Relaxed structures from a DFT study of vanadium (V, which isn't a vacancy) on Al's site in Al2O3 (R-3c)

They can include metastable forms and reference structures, such as a clean host or a free molecule. Learned potentials proposed many of the starting structures, and made any amorphous part.

A periodic cell (Al75O114V, charge -1, atomic moments summing to 2.7 μB), relaxed in r2SCAN:
190
Lattice="7.1392 9.6176 4.3319 11.8987 -1.3739 -4.3319 -4.7595 10.9915 -4.3319" pbc="T T T"
O 7.934 7.975 -7.627
O 5.319 9.75 -7.627
O 8.164 11.127 -7.627
V 7.139 9.617 -6.742
Al 7.145 6.88 -6.262
Al 4.766 10.981 -6.262
Al 9.507 10.991 -6.262
O 8.794 4.225 -5.409
O 6.215 5.489 -5.416
O 10.98 5.492 -5.415
O 4.021 6.753 -5.408
O 8.799 6.75 -5.407
O 11.179 8.349 -5.408
O 1.646 8.353 -5.415
O 3.826 9.613 -5.407
O 1.642 10.88 -5.408
O 11.176 10.882 -5.416
O 4.025 12.481 -5.416
O 8.792 12.488 -5.407
O 6.217 13.75 -5.408
O 10.981 13.747 -5.409
O 8.791 15.007 -5.415
O 6.395 8.276 -5.325
O 8.672 9.643 -5.325
O 6.35 10.932 -5.325
Al 7.139 4.125 -4.574
Al 11.9 4.125 -4.571
Al 0.002 8.24 -4.571
Al 4.753 8.236 -4.558
Al 9.529 8.241 -4.558
Al 2.383 12.363 -4.574
Al 7.136 12.375 -4.558
Al 11.895 12.364 -4.574
Al 9.515 16.487 -4.571
Al 11.901 1.385 -4.091
Al 4.762 5.494 -4.092
Al 9.517 5.496 -4.092
Al -2.371 9.61 -4.091
Al 2.381 9.619 -4.092
Al 7.139 9.617 -4.111
Al 11.898 9.62 -4.092
Al 4.757 13.738 -4.092
Al 9.519 13.737 -4.092
Al 11.887 17.857 -4.091
O 12.629 2.881 -3.252
O 3.109 5.385 -3.25
O -1.44 8.231 -3.252
O 12.82 8.243 -3.25
O 5.489 15.224 -3.251
O 10.228 17.741 -3.252
O 8.012 0.031 -3.242
O 10.246 1.271 -3.249
O 7.866 2.867 -3.249
O 5.681 4.12 -3.249
O 10.439 4.125 -3.247
O 7.866 5.388 -3.246
O 12.627 5.393 -3.25
O 0.736 6.976 -3.25
O 5.473 6.965 -3.22
O 10.251 6.977 -3.244
O 3.296 8.243 -3.244
O 8.068 8.245 -3.229
O 0.732 9.506 -3.247
O 5.486 9.499 -3.229
O 10.269 9.501 -3.22
O -1.643 11.1 -3.249
O 3.113 11.102 -3.246
O 7.863 11.108 -3.229
O 12.629 11.103 -3.249
O 0.93 12.363 -3.249
O 5.675 12.386 -3.22
O 10.438 12.362 -3.246
O 3.107 13.629 -3.249
O 7.87 13.632 -3.244
O 12.621 13.621 -3.249
O -1.6 13.654 -3.242
O 10.246 15.221 -3.247
O 15.004 15.166 -3.242
O 8.053 16.483 -3.25
O 12.814 16.482 -3.249
Al 9.518 2.745 -2.404
Al 14.282 2.744 -2.409
Al 4.758 2.75 -2.403
Al -2.385 6.868 -2.409
Al 2.382 6.869 -2.404
Al 7.137 6.874 -2.405
Al 11.898 6.872 -2.404
Al -0.002 10.993 -2.404
Al 4.764 10.991 -2.405
Al 9.515 10.987 -2.405
Al 14.277 10.989 -2.403
Al 2.383 15.113 -2.403
Al 7.138 15.111 -2.405
Al 11.901 15.114 -2.404
Al 9.52 19.24 -2.409
Al 4.755 0.003 -1.924
Al 2.384 4.131 -1.933
Al 7.139 4.125 -1.926
Al 11.9 4.123 -1.927
Al 0 8.242 -1.927
Al 4.762 8.245 -1.919
Al 9.516 8.245 -1.919
Al 14.267 8.243 -1.933
Al 2.382 12.363 -1.926
Al 7.139 12.362 -1.919
Al 11.895 12.364 -1.926
Al 16.657 12.36 -1.924
Al 0.005 16.488 -1.923
Al 4.765 16.478 -1.933
Al 9.517 16.488 -1.927
O 4.031 1.491 -1.082
O 6.221 2.749 -1.082
O 1.467 2.77 -1.114
O -0.73 4.015 -1.083
O 4.037 4.019 -1.089
O 8.789 4.014 -1.083
O 1.652 5.613 -1.084
O 6.413 5.608 -1.078
O 11.17 5.607 -1.085
O 15.925 5.604 -1.083
O 3.836 6.872 -1.077
O 8.598 6.868 -1.077
O 13.351 6.867 -1.084
O 1.65 8.132 -1.085
O 6.411 8.13 -1.072
O 11.168 8.13 -1.077
O 15.904 8.129 -1.114
O 4.029 9.728 -1.077
O 8.791 9.73 -1.072
O 13.539 9.73 -1.089
O 1.462 10.99 -1.083
O 6.215 10.991 -1.072
O 10.974 10.993 -1.078
O 15.73 10.989 -1.082
O 4.03 12.251 -1.077
O 8.79 12.256 -1.077
O 13.546 12.257 -1.082
O 1.65 13.847 -1.082
O 11.167 13.847 -1.083
O 6.413 13.85 -1.077
O 3.841 15.103 -1.089
O 8.597 15.114 -1.085
O 1.655 16.372 -1.082
O 6.414 16.372 -1.084
O 4.046 17.953 -1.114
O 6.222 19.233 -1.083
Al 2.38 1.398 -0.239
Al 4.761 5.499 -0.238
Al 9.52 5.496 -0.242
Al 2.379 9.615 -0.242
Al 7.139 9.617 -0.231
Al 11.894 9.617 -0.238
Al 16.636 9.606 -0.239
Al 4.762 13.736 -0.238
Al 9.517 13.74 -0.242
Al 2.4 17.848 -0.239
Al 4.775 2.754 0.242
Al 2.38 6.869 0.241
Al 7.142 6.869 0.245
Al 11.898 6.871 0.241
Al 4.758 10.989 0.245
Al 9.517 10.994 0.245
Al 14.265 11.002 0.242
Al 2.376 15.096 0.242
Al 7.138 15.113 0.241
O 5.498 4.24 1.082
O 3.304 5.498 1.086
O 8.063 5.49 1.079
O 5.489 6.762 1.087
O 10.253 6.756 1.077
O 3.104 8.351 1.077
O 7.866 8.356 1.088
O 12.624 8.356 1.086
O 5.683 9.619 1.088
O 10.437 9.616 1.087
O 3.102 10.881 1.079
O 7.868 10.878 1.088
O 12.616 10.885 1.082
O 5.491 12.474 1.086
O 10.251 12.482 1.079
O 3.302 13.727 1.082
O 8.06 13.745 1.077
O 5.489 14.998 1.086
Al 4.754 8.249 1.928
Al 9.517 8.237 1.928
Al 7.146 12.367 1.928
Al 7.139 9.617 2.43
O 6.212 8.239 3.253
O 8.796 9.504 3.253
O 6.409 11.11 3.253

A periodic cell (Al75O114V, charge +1, atomic moments summing to 0.9 μB), relaxed in r2SCAN:
190
Lattice="7.1392 9.6176 4.3319 11.8987 -1.3739 -4.3319 -4.7595 10.9915 -4.3319" pbc="T T T"
O 7.881 8.165 -7.585
O 5.468 9.721 -7.598
O 8.061 11.031 -7.578
V 7.166 9.602 -6.739
Al 4.728 11.011 -6.258
Al 9.563 11.018 -6.254
Al 7.121 6.816 -6.231
O 8.786 4.241 -5.421
O 6.209 5.478 -5.409
O 10.971 5.503 -5.417
O 4.032 6.757 -5.418
O 8.779 6.777 -5.426
O 6.413 8.325 -5.385
O 1.656 8.356 -5.416
O 11.165 8.36 -5.418
O 3.849 9.617 -5.421
O 8.621 9.646 -5.395
O 1.655 10.88 -5.419
O 6.398 10.869 -5.405
O 11.183 10.884 -5.414
O 4.028 12.48 -5.414
O 8.785 12.47 -5.422
O 6.219 13.733 -5.417
O 10.975 13.737 -5.42
O 8.788 14.999 -5.417
Al 7.14 4.111 -4.565
Al 11.899 4.133 -4.576
Al 0.01 8.238 -4.576
Al 4.737 8.236 -4.558
Al 9.535 8.233 -4.554
Al 2.377 12.367 -4.569
Al 7.147 12.383 -4.558
Al 11.905 12.371 -4.569
Al 9.511 16.484 -4.576
Al 11.88 1.404 -4.115
Al 4.755 5.489 -4.085
Al 9.516 5.491 -4.092
Al -2.328 9.627 -4.131
Al 2.378 9.624 -4.093
Al 11.904 9.621 -4.088
Al 4.759 13.741 -4.089
Al 9.525 13.74 -4.093
Al 11.88 17.837 -4.11
Al 7.137 9.61 -4.033
O 8.063 -0.003 -3.252
O 12.626 2.86 -3.255
O 10.44 4.121 -3.254
O 7.867 5.385 -3.251
O 12.626 5.385 -3.251
O 10.245 6.978 -3.251
O 3.299 8.248 -3.251
O 12.819 8.245 -3.25
O -1.464 8.255 -3.254
O 0.727 9.509 -3.254
O 7.869 11.102 -3.251
O 5.686 12.362 -3.254
O 10.442 12.366 -3.251
O -1.649 13.633 -3.253
O 10.249 15.225 -3.253
O 15.006 15.245 -3.253
O 10.249 17.748 -3.253
O 10.247 1.254 -3.244
O 7.871 2.857 -3.248
O 5.683 4.12 -3.247
O 3.107 5.386 -3.25
O 0.726 6.984 -3.249
O 5.486 6.981 -3.248
O 8.064 8.241 -3.246
O 5.484 9.506 -3.248
O 10.247 9.504 -3.25
O -1.657 11.112 -3.249
O 3.109 11.103 -3.249
O 12.629 11.106 -3.249
O 0.922 12.366 -3.248
O 3.11 13.628 -3.249
O 7.873 13.627 -3.25
O 12.629 13.632 -3.248
O 5.488 15.223 -3.249
O 8.061 16.487 -3.25
O 12.836 16.494 -3.243
Al 4.761 2.749 -2.409
Al 9.519 2.754 -2.406
Al 14.274 2.757 -2.411
Al -2.374 6.874 -2.41
Al 2.378 6.871 -2.407
Al 7.137 6.864 -2.401
Al 11.9 6.87 -2.408
Al 0.009 10.991 -2.406
Al 4.756 10.995 -2.402
Al 9.524 10.993 -2.403
Al 14.278 10.992 -2.407
Al 2.38 15.11 -2.409
Al 7.139 15.114 -2.408
Al 11.888 15.107 -2.406
Al 9.516 19.229 -2.41
Al 4.768 0.004 -1.935
Al 2.382 4.127 -1.928
Al 7.138 4.121 -1.921
Al 11.897 4.122 -1.929
Al 0.001 8.248 -1.927
Al 4.757 8.244 -1.916
Al 9.52 8.241 -1.914
Al 14.275 8.243 -1.928
Al 2.382 12.367 -1.923
Al 7.14 12.367 -1.917
Al 11.9 12.363 -1.922
Al 16.654 12.37 -1.931
Al -0.004 16.482 -1.934
Al 4.762 16.486 -1.926
Al 9.518 16.486 -1.929
O 4.04 1.486 -1.086
O 1.456 2.75 -1.083
O 6.219 2.748 -1.081
O -0.732 4.017 -1.086
O 4.031 4.01 -1.082
O 8.791 4.011 -1.084
O 1.649 5.61 -1.086
O 6.411 5.609 -1.082
O 11.17 5.606 -1.086
O 15.93 5.603 -1.083
O 3.836 6.871 -1.083
O 8.595 6.868 -1.08
O 13.357 6.868 -1.085
O 1.649 8.134 -1.086
O 6.411 8.132 -1.083
O 11.169 8.131 -1.083
O 15.931 8.128 -1.084
O 4.031 9.732 -1.081
O 8.79 9.729 -1.083
O 13.552 9.729 -1.082
O 1.459 10.991 -1.085
O 6.217 10.992 -1.083
O 10.975 10.99 -1.084
O 15.736 10.996 -1.084
O 4.033 12.255 -1.083
O 8.791 12.253 -1.083
O 13.549 12.253 -1.081
O 11.167 13.849 -1.084
O 1.653 13.851 -1.081
O 6.411 13.852 -1.084
O 3.836 15.119 -1.078
O 8.596 15.115 -1.085
O 1.644 16.367 -1.086
O 6.411 16.379 -1.084
O 4.027 17.982 -1.076
O 6.225 19.237 -1.09
Al 2.406 1.393 -0.264
Al 16.647 9.626 -0.261
Al 2.367 17.828 -0.274
Al 4.758 5.498 -0.245
Al 9.52 5.495 -0.241
Al 2.379 9.618 -0.241
Al 7.139 9.618 -0.242
Al 11.9 9.617 -0.245
Al 4.761 13.742 -0.243
Al 9.517 13.74 -0.242
Al 4.77 2.754 0.239
Al 2.379 6.872 0.239
Al 7.139 6.869 0.244
Al 11.898 6.868 0.239
Al 4.759 10.993 0.243
Al 9.52 10.993 0.242
Al 14.275 10.993 0.24
Al 2.38 15.107 0.241
Al 7.139 15.114 0.239
O 5.489 4.235 1.081
O 3.301 5.498 1.082
O 8.062 5.498 1.088
O 5.489 6.761 1.085
O 10.247 6.758 1.084
O 3.108 8.356 1.082
O 7.867 8.358 1.087
O 12.628 8.354 1.082
O 5.685 9.619 1.087
O 10.44 9.618 1.083
O 3.109 10.88 1.084
O 7.868 10.878 1.085
O 12.629 10.879 1.081
O 5.49 12.478 1.083
O 10.247 12.478 1.084
O 3.302 13.743 1.083
O 8.061 13.742 1.081
O 5.487 15.007 1.083
Al 4.757 8.245 1.916
Al 9.52 8.244 1.909
Al 7.141 12.369 1.914
Al 7.14 9.62 2.403
O 6.226 8.24 3.261
O 8.794 9.516 3.261
O 6.411 11.104 3.255

A periodic cell (Al31O48V, charge +2), relaxed in HSE06 with forces of up to 0.22 eV/Å left:
80
Lattice="-4.7595 -8.2436 0 -9.5189 0 0 -4.7595 -2.7479 -8.6638" pbc="T T T"
Al -9.562 -8.197 -8.466
Al -7.155 -4.185 -8.466
Al -11.833 -4.108 -8.466
Al -14.276 -8.245 -8.422
O -13.324 -9.629 -7.585
O -15.95 -8.375 -7.586
O -11.181 -8.373 -7.579
O -8.8 -6.766 -7.589
O -13.553 -6.727 -7.586
O -10.975 -5.484 -7.589
O -6.192 -5.499 -7.579
O -8.775 -4.239 -7.588
O -11.177 -2.615 -7.579
O -8.682 -9.662 -7.544
O -13.541 -4.137 -7.543
O -6.326 -2.687 -7.546
V -4.755 -2.748 -6.764
Al -11.889 -6.851 -6.741
Al -7.158 -6.875 -6.741
Al -9.502 -2.765 -6.741
Al -9.517 -5.497 -6.254
Al -16.583 -9.604 -6.223
Al -11.944 -9.564 -6.223
Al -14.3 -5.566 -6.223
O -14.972 -9.733 -5.409
O -10.262 -9.748 -5.411
O -7.875 -8.154 -5.433
O -12.641 -8.106 -5.41
O -15.215 -6.899 -5.41
O -10.445 -6.872 -5.421
O -12.637 -5.593 -5.432
O -7.862 -5.615 -5.422
O -10.244 -4.006 -5.422
O -5.464 -4.017 -5.414
O -12.824 -2.728 -5.416
O -8.038 -2.748 -5.433
Al -9.507 -8.224 -4.564
Al -11.883 -4.142 -4.564
Al -7.16 -4.126 -4.564
Al -14.276 -8.245 -4.545
Al -11.898 -6.873 -4.088
Al -7.133 -6.871 -4.088
Al -9.518 -2.746 -4.087
Al -4.759 -2.749 -4.024
O -10.967 -8.247 -3.259
O -8.778 -6.985 -3.251
O -11.175 -5.391 -3.251
O -6.41 -5.377 -3.259
O -8.596 -4.113 -3.251
O -11.173 -2.865 -3.259
O -6.213 -8.247 -3.242
O -13.549 -6.982 -3.242
O -3.836 -4.128 -3.248
O -6.413 -2.858 -3.246
O -8.787 -1.261 -3.242
O -4.022 -1.262 -3.247
Al -9.516 -5.497 -2.426
Al -4.767 -5.504 -2.424
Al -7.138 -1.363 -2.423
Al -2.366 -1.381 -2.423
Al -14.276 -8.245 -1.92
Al -9.497 -8.249 -1.93
Al -11.909 -4.139 -1.93
Al -7.144 -4.104 -1.93
O -7.841 -8.362 -1.062
O -12.622 -8.343 -1.064
O -10.213 -6.764 -1.091
O -5.501 -6.764 -1.065
O -12.835 -5.517 -1.063
O -8.072 -5.468 -1.09
O -10.264 -4.262 -1.09
O -5.494 -4.23 -1.093
O -7.875 -2.615 -1.062
O -3.107 -2.65 -1.092
O -10.428 -1.386 -1.064
O -5.67 -1.371 -1.093
Al -11.838 -6.864 -0.294
Al -7.171 -6.826 -0.292
Al -9.54 -2.803 -0.293
Al -4.757 -2.749 -0.246

A periodic cell (Al31O48V, charge +1, net moment 1 μB), relaxed in HSE06 with forces of up to 0.11 eV/Å left:
80
Lattice="-4.7595 -8.2436 0 -9.5189 0 0 -4.7595 -2.7479 -8.6638" pbc="T T T"
Al -11.849 -4.115 -8.464
Al -14.274 -8.246 -8.427
Al -9.538 -8.223 -8.447
Al -7.152 -4.144 -8.441
O -13.354 -9.619 -7.584
O -8.604 -9.594 -7.577
O -15.928 -8.353 -7.587
O -11.175 -8.36 -7.581
O -8.796 -6.757 -7.589
O -13.553 -6.738 -7.585
O -10.979 -5.489 -7.589
O -6.201 -5.494 -7.578
O -13.541 -4.19 -7.58
O -8.79 -4.238 -7.588
O -11.174 -2.627 -7.584
O -6.421 -2.64 -7.597
Al -11.893 -6.863 -6.745
Al -7.153 -6.87 -6.744
Al -9.514 -2.757 -6.743
V -4.731 -2.773 -6.741
Al -16.618 -9.596 -6.255
Al -11.928 -9.6 -6.26
Al -9.521 -5.497 -6.259
Al -14.298 -5.554 -6.231
O -14.994 -9.734 -5.415
O -10.256 -9.75 -5.415
O -12.634 -8.125 -5.419
O -7.873 -8.139 -5.424
O -15.212 -6.893 -5.41
O -10.445 -6.874 -5.422
O -12.635 -5.6 -5.429
O -7.868 -5.615 -5.421
O -10.249 -4.01 -5.421
O -5.486 -4.037 -5.395
O -8.056 -2.75 -5.423
O -12.806 -2.727 -5.405
Al -14.276 -8.252 -4.561
Al -9.512 -8.233 -4.569
Al -11.886 -4.138 -4.564
Al -7.161 -4.13 -4.566
Al -11.899 -6.876 -4.095
Al -7.138 -6.875 -4.089
Al -9.521 -2.749 -4.092
Al -4.763 -2.758 -4.039
O -10.973 -8.251 -3.26
O -13.549 -6.985 -3.252
O -8.787 -6.986 -3.254
O -11.172 -5.39 -3.256
O -6.414 -5.385 -3.252
O -8.599 -4.121 -3.251
O -11.171 -2.865 -3.253
O -4.029 -1.266 -3.254
O -6.215 -8.249 -3.248
O -3.836 -4.129 -3.25
O -6.415 -2.863 -3.247
O -8.79 -1.263 -3.248
Al -9.519 -5.501 -2.417
Al -4.763 -5.506 -2.415
Al -7.142 -1.372 -2.421
Al -2.374 -1.377 -2.414
Al -14.278 -8.246 -1.925
Al -9.512 -8.246 -1.932
Al -11.904 -4.131 -1.93
Al -7.143 -4.121 -1.925
O -12.623 -8.352 -1.079
O -7.863 -8.363 -1.086
O -10.238 -6.763 -1.092
O -5.489 -6.762 -1.083
O -12.825 -5.502 -1.084
O -8.065 -5.491 -1.084
O -10.255 -4.251 -1.092
O -5.49 -4.234 -1.089
O -7.873 -2.629 -1.076
O -3.106 -2.643 -1.087
O -10.433 -1.381 -1.075
O -5.675 -1.378 -1.094
Al -11.875 -6.86 -0.266
Al -7.147 -6.864 -0.262
Al -9.534 -2.783 -0.276
Al -4.755 -2.753 -0.245

A periodic cell (Al31O48V, net moment 2 μB), relaxed in HSE06 with forces of up to 0.26 eV/Å left:
80
Lattice="-4.7595 -8.2436 0 -9.5189 0 0 -4.7595 -2.7479 -8.6638" pbc="T T T"
Al -14.276 -8.245 -8.421
Al -9.519 -8.226 -8.433
Al -11.88 -4.13 -8.433
Al -7.152 -4.134 -8.432
O -13.371 -9.61 -7.58
O -8.552 -9.552 -7.608
O -11.165 -8.361 -7.578
O -15.911 -8.343 -7.579
O -13.546 -6.778 -7.58
O -8.785 -6.749 -7.586
O -10.967 -5.504 -7.587
O -6.211 -5.493 -7.579
O -13.51 -4.304 -7.607
O -8.797 -4.236 -7.586
O -11.172 -2.636 -7.579
O -6.485 -2.635 -7.607
V -4.757 -2.75 -6.755
Al -11.894 -6.871 -6.743
Al -7.137 -6.868 -6.742
Al -9.518 -2.75 -6.742
Al -16.642 -9.607 -6.259
Al -11.914 -9.613 -6.257
Al -14.273 -5.516 -6.257
Al -9.517 -5.498 -6.261
O -15 -9.731 -5.413
O -10.274 -9.714 -5.382
O -12.628 -8.129 -5.413
O -7.866 -8.132 -5.415
O -15.201 -6.877 -5.412
O -10.44 -6.87 -5.416
O -12.622 -5.611 -5.415
O -7.866 -5.61 -5.417
O -10.244 -4.013 -5.418
O -5.486 -4.045 -5.383
O -8.061 -2.752 -5.415
O -12.792 -2.734 -5.384
Al -14.276 -8.246 -4.572
Al -9.517 -8.237 -4.57
Al -11.889 -4.127 -4.57
Al -7.143 -4.128 -4.569
Al -11.897 -6.871 -4.092
Al -7.137 -6.871 -4.093
Al -9.517 -2.748 -4.093
Al -4.758 -2.749 -4.068
O -6.214 -8.244 -3.251
O -13.548 -6.982 -3.25
O -8.791 -6.982 -3.253
O -11.166 -5.381 -3.254
O -8.593 -4.125 -3.255
O -8.788 -1.262 -3.251
O -10.976 -8.238 -3.24
O -6.412 -5.39 -3.24
O -3.83 -4.121 -3.246
O -11.16 -2.861 -3.24
O -6.409 -2.866 -3.245
O -4.032 -1.259 -3.246
Al -9.516 -5.497 -2.409
Al -4.753 -5.498 -2.411
Al -7.14 -1.377 -2.412
Al -2.377 -1.371 -2.412
Al -14.276 -8.246 -1.927
Al -9.523 -8.245 -1.926
Al -11.893 -4.119 -1.926
Al -7.135 -4.129 -1.926
O -12.628 -8.358 -1.077
O -7.873 -8.36 -1.1
O -10.247 -6.757 -1.086
O -5.484 -6.764 -1.078
O -12.816 -5.49 -1.1
O -8.062 -5.501 -1.085
O -10.241 -4.236 -1.086
O -5.483 -4.237 -1.083
O -7.86 -2.645 -1.101
O -3.106 -2.635 -1.083
O -10.438 -1.373 -1.077
O -5.682 -1.378 -1.082
Al -11.894 -6.858 -0.246
Al -7.149 -6.876 -0.246
Al -9.505 -2.758 -0.246
Al -4.756 -2.75 -0.24

A periodic cell (Al31O48V, charge -1, net moment 3 μB), relaxed in HSE06 with forces of up to 0.24 eV/Å left:
80
Lattice="-4.7595 -8.2436 0 -9.5189 0 0 -4.7595 -2.7479 -8.6638" pbc="T T T"
Al -14.276 -8.245 -8.423
Al -9.51 -8.237 -8.424
Al -11.893 -4.133 -8.425
Al -7.147 -4.121 -8.425
O -13.393 -9.599 -7.58
O -8.502 -9.497 -7.628
O -11.163 -8.353 -7.581
O -15.891 -8.331 -7.58
O -13.545 -6.803 -7.58
O -8.782 -6.742 -7.587
O -10.963 -5.51 -7.588
O -6.219 -5.494 -7.582
O -13.488 -4.375 -7.627
O -8.804 -4.237 -7.587
O -11.168 -2.641 -7.581
O -6.559 -2.618 -7.628
Al -11.902 -6.875 -6.743
Al -7.129 -6.874 -6.743
Al -9.517 -2.742 -6.744
V -4.757 -2.749 -6.741
Al -16.668 -9.617 -6.267
Al -11.893 -9.631 -6.267
Al -14.268 -5.488 -6.268
Al -9.517 -5.497 -6.264
O -15.003 -9.732 -5.413
O -12.626 -8.133 -5.413
O -7.866 -8.126 -5.41
O -15.199 -6.873 -5.412
O -10.44 -6.866 -5.415
O -12.618 -5.614 -5.41
O -7.87 -5.613 -5.415
O -10.241 -4.014 -5.416
O -8.067 -2.754 -5.409
O -10.302 -9.682 -5.341
O -5.5 -4.086 -5.341
O -12.747 -2.725 -5.34
Al -14.276 -8.246 -4.581
Al -9.521 -8.237 -4.567
Al -11.887 -4.123 -4.567
Al -7.141 -4.132 -4.567
Al -11.9 -6.869 -4.096
Al -7.137 -6.874 -4.095
Al -9.514 -2.747 -4.095
Al -4.758 -2.749 -4.123
O -6.211 -8.245 -3.251
O -13.549 -6.984 -3.251
O -8.795 -6.977 -3.256
O -11.16 -5.381 -3.257
O -8.595 -4.131 -3.257
O -8.789 -1.259 -3.251
O -10.985 -8.226 -3.225
O -6.419 -5.403 -3.224
O -3.826 -4.115 -3.244
O -11.146 -2.86 -3.223
O -6.406 -2.871 -3.244
O -4.038 -1.259 -3.244
Al -9.517 -5.497 -2.404
Al -4.747 -5.493 -2.412
Al -7.138 -1.385 -2.412
Al -2.385 -1.368 -2.412
Al -14.276 -8.245 -1.914
Al -9.53 -8.247 -1.931
Al -11.891 -4.111 -1.931
Al -7.129 -4.134 -1.931
O -12.625 -8.362 -1.08
O -7.887 -8.358 -1.12
O -10.253 -6.757 -1.089
O -5.482 -6.758 -1.08
O -12.809 -5.48 -1.119
O -8.059 -5.507 -1.088
O -10.238 -4.231 -1.088
O -5.479 -4.239 -1.082
O -7.855 -2.656 -1.121
O -3.107 -2.632 -1.083
O -10.443 -1.373 -1.08
O -5.685 -1.38 -1.082
Al -7.152 -6.888 -0.24
Al -11.903 -6.849 -0.24
Al -9.493 -2.755 -0.239
Al -4.757 -2.75 -0.24

A periodic cell (Al31O48V, charge -2), relaxed in HSE06 with forces of up to 0.28 eV/Å left:
80
Lattice="-4.7595 -8.2436 0 -9.5189 0 0 -4.7595 -2.7479 -8.6638" pbc="T T T"
Al -14.277 -8.243 -8.431
Al -9.516 -8.247 -8.432
Al -11.904 -4.119 -8.43
Al -7.131 -4.111 -8.422
O -8.48 -9.462 -7.669
O -13.48 -4.405 -7.652
O -6.587 -2.601 -7.653
O -13.399 -9.595 -7.595
O -15.882 -8.323 -7.597
O -11.171 -8.347 -7.594
O -13.544 -6.807 -7.594
O -8.786 -6.738 -7.598
O -10.967 -5.509 -7.598
O -6.231 -5.503 -7.599
O -8.805 -4.234 -7.596
O -11.155 -2.64 -7.603
Al -11.913 -6.874 -6.752
Al -7.125 -6.883 -6.753
Al -9.518 -2.73 -6.749
V -4.755 -2.748 -6.641
Al -16.71 -9.646 -6.29
Al -11.862 -9.645 -6.284
Al -9.518 -5.495 -6.277
Al -14.282 -5.447 -6.287
O -15.001 -9.728 -5.426
O -12.633 -8.131 -5.426
O -7.868 -8.129 -5.422
O -15.203 -6.88 -5.425
O -10.443 -6.853 -5.422
O -12.62 -5.615 -5.423
O -7.882 -5.623 -5.421
O -10.231 -4.02 -5.42
O -8.075 -2.755 -5.416
O -10.347 -9.616 -5.303
O -5.541 -4.164 -5.294
O -12.661 -2.715 -5.284
Al -14.28 -8.246 -4.595
Al -9.523 -8.224 -4.569
Al -11.877 -4.132 -4.568
Al -7.159 -4.137 -4.569
Al -4.759 -2.756 -4.215
Al -11.908 -6.873 -4.11
Al -7.133 -6.878 -4.109
Al -9.519 -2.739 -4.108
O -6.215 -8.249 -3.258
O -13.555 -6.981 -3.262
O -8.796 -6.972 -3.267
O -11.159 -5.382 -3.273
O -8.601 -4.13 -3.266
O -3.826 -4.114 -3.256
O -6.405 -2.873 -3.258
O -8.788 -1.257 -3.26
O -4.047 -1.259 -3.257
O -10.993 -8.21 -3.218
O -6.433 -5.416 -3.213
O -11.127 -2.863 -3.207
Al -9.519 -5.495 -2.413
Al -4.745 -5.484 -2.425
Al -7.135 -1.389 -2.426
Al -2.395 -1.371 -2.422
Al -14.277 -8.243 -1.907
Al -9.536 -8.25 -1.946
Al -11.894 -4.102 -1.945
Al -7.125 -4.134 -1.946
O -12.621 -8.363 -1.097
O -7.894 -8.352 -1.141
O -10.253 -6.754 -1.103
O -5.486 -6.75 -1.095
O -12.802 -5.472 -1.15
O -8.064 -5.502 -1.103
O -10.238 -4.233 -1.101
O -5.48 -4.234 -1.092
O -7.855 -2.66 -1.139
O -3.112 -2.63 -1.091
O -10.448 -1.374 -1.091
O -5.685 -1.381 -1.091
Al -7.159 -6.889 -0.255
Al -11.907 -6.841 -0.252
Al -9.493 -2.754 -0.248
Al -4.757 -2.746 -0.247

A periodic cell (Al31O48V, charge -2, net moment 4 μB), relaxed in HSE06:
80
Lattice="-4.7595 -8.2436 0 -9.5189 0 0 -4.7595 -2.7479 -8.6638" pbc="T T T"
Al -14.276 -8.246 -8.423
Al -9.512 -8.234 -8.425
Al -11.888 -4.133 -8.424
Al -7.148 -4.125 -8.424
O -13.391 -9.602 -7.581
O -8.494 -9.489 -7.632
O -11.163 -8.357 -7.582
O -15.892 -8.332 -7.582
O -13.544 -6.801 -7.582
O -8.781 -6.741 -7.585
O -10.962 -5.512 -7.585
O -6.215 -5.493 -7.581
O -13.485 -4.387 -7.632
O -8.805 -4.237 -7.585
O -11.171 -2.639 -7.582
O -6.569 -2.615 -7.632
Al -11.901 -6.879 -6.745
Al -7.127 -6.872 -6.745
V -4.757 -2.75 -6.744
Al -9.521 -2.741 -6.745
Al -16.668 -9.617 -6.265
Al -11.892 -9.629 -6.263
Al -14.268 -5.487 -6.264
Al -9.516 -5.497 -6.26
O -15.003 -9.731 -5.413
O -12.628 -8.132 -5.412
O -7.865 -8.123 -5.412
O -15.198 -6.874 -5.412
O -10.44 -6.866 -5.414
O -12.615 -5.616 -5.412
O -7.869 -5.614 -5.414
O -10.241 -4.013 -5.415
O -8.069 -2.754 -5.412
O -10.304 -9.682 -5.335
O -5.5 -4.087 -5.335
O -12.748 -2.725 -5.339
Al -14.277 -8.245 -4.577
Al -9.521 -8.236 -4.567
Al -11.888 -4.123 -4.568
Al -7.143 -4.13 -4.567
Al -11.899 -6.872 -4.092
Al -7.134 -6.874 -4.092
Al -9.516 -2.747 -4.092
Al -4.758 -2.75 -4.117
O -8.793 -6.979 -3.258
O -11.163 -5.381 -3.258
O -8.594 -4.13 -3.257
O -10.983 -8.228 -3.225
O -6.213 -8.246 -3.25
O -13.549 -6.983 -3.25
O -6.419 -5.401 -3.225
O -3.826 -4.118 -3.244
O -11.15 -2.86 -3.227
O -6.409 -2.871 -3.244
O -8.788 -1.26 -3.25
O -4.037 -1.258 -3.244
Al -9.517 -5.498 -2.412
Al -4.749 -5.494 -2.412
Al -7.138 -1.385 -2.412
Al -2.385 -1.37 -2.412
Al -14.276 -8.244 -1.911
Al -9.529 -8.246 -1.929
Al -11.891 -4.111 -1.93
Al -7.129 -4.133 -1.929
O -12.624 -8.363 -1.077
O -7.885 -8.358 -1.117
O -10.248 -6.754 -1.09
O -5.482 -6.757 -1.076
O -12.808 -5.48 -1.118
O -8.063 -5.502 -1.09
O -10.239 -4.237 -1.091
O -5.481 -4.237 -1.083
O -7.856 -2.655 -1.117
O -3.108 -2.633 -1.083
O -10.443 -1.373 -1.077
O -5.682 -1.379 -1.083
Al -7.156 -6.883 -0.247
Al -11.897 -6.848 -0.248
Al -9.497 -2.76 -0.247
Al -4.757 -2.749 -0.243
